Computed values

* ZrTi2O6 [Pbcn, orthorhombic], (110) face: DFT (r2SCAN) IP 7.5 eV
* cinnabar-type HgSe [P3221]: G₀W₀@r2SCAN (with r2SCAN's spin-orbit coupling added) calculated difference between the direct and fundamental band gaps (G0W0+SOC) 0.05 eV
* Ca3PdGe3 [C2/m, monoclinic], (20-1) face: DFT (r2SCAN) (remark: on (20−1), next to Ca and Pd) kinetic barrier to dissociative adsorption of H2 gas with the r2SCAN meta-GGA 0.436 eV, dissociation barrier of adsorbed H2 (r2SCAN) 0.53 eV, transition-state (TS) energy for H2 splitting at the r2SCAN level 0.44 eV, r2SCAN energy of H2 fragments coadsorbed on neighboring sites 0.41 eV
* Fe4Ni [R-3m, rhombohedral]: r2SCAN+rVV10 average volume per atom 12 A^3/atom
* SnGeSi2 [I-42d]: r2SCAN+rVV10 magnetic moment per atom 0.0 μB per atom
* Nb2NiSi2 [Immm, orthorhombic], (121) face: DFT (r2SCAN) adsorption energy of intact H2 (r²SCAN) -0.49 eV
* AlGeSe3 [P-31m], scheme: MBD-FI, parts: layers: HSE06+TS (on r2SCAN+D4's structures, with its gain from restacking) HSE06+TS exfoliation energy 21.1 meV Å⁻²
* NaInSe2 [R-3m, rhombohedral]: hybrid DFT (HSE06) average volume per atom 24 A^3/atom [experiment: volume 23.79 Å³/atom (diffraction)]